First-principles data

GGA-PBEsol gives B5N4P (Imm2, no. 44) a computed largest eigenvalue gap in the neighborhood of the Fermi level of 0.391 eV and a computed E_gap (HOMO-LUMO) of 0.391 eV.

B1WC gives Sn5Ge4Si3 (P3m1, no. 156) (remark: doubtful) a computed largest eigenvalue gap in the neighborhood of the Fermi level of 0.277 eV and a computed E_gap (HOMO-LUMO) of 0.277 eV.

DFT-LDA predicts that Cd3MgTe4 (Amm2, no. 38) has a computed largest eigenvalue gap in the neighborhood of the Fermi level of 0.798 eV and a computed E_gap (HOMO-LUMO) of 0.798 eV.

HSE predicts that oxygen substituting for sulfur (O(S)) (site 1 of 2) in rhodium(III) sulfide (Pbcn, no. 60) (on 1 of 24 sublattice sites) has a computed largest eigenvalue gap in the neighborhood of the Fermi level of 1.044 eV and a computed E_gap (HOMO-LUMO) of 1.044 eV. As measured, undoped Rh2S3 (Pbcn) has a band gap of 0.8 eV (300 K, thermal activation).

HSE predicts that titanium substituting for barium (Ti(Ba)) in K2NiF4-type ZrBa2O4 (on 1 of 10 sublattice sites) (remark: doubtful: the moment doesn't fit the electron count, so bands are partly filled on this k-mesh) has a computed largest eigenvalue gap in the neighborhood of the Fermi level of 3.130 eV, a computed E_gap (HOMO-LUMO) of 0.000 eV, a total spin magnetic moment of the cell of 1.502 μB and a highest spin moment of any atom of 0.996 μB.

HSE predicts that S substituting for O in delafossite LaCuO2 (R-3m) (1 in 16) has a computed largest eigenvalue gap in the neighborhood of the Fermi level of 3.650 eV and a computed E_gap (HOMO-LUMO) of 3.650 eV.

HSE gives phosphorus substituting for silver (P(Ag)) in chalcopyrite silver aluminum telluride (on 1 of 8 sublattice sites) a computed largest eigenvalue gap in the neighborhood of the Fermi level of 1.517 eV and a computed E_gap (HOMO-LUMO) of 1.517 eV. When undoped AgAlTe2 (chalcopyrite, I-42d) is measured, the band gap is 2.27 eV (direct).

MS1 gives a neutral O interstitial in Ac2PH2Br (P-3m1) (24-atom cell) a computed largest eigenvalue gap in the neighborhood of the Fermi level of 2.030 eV and a computed E_gap (HOMO-LUMO) of 2.030 eV.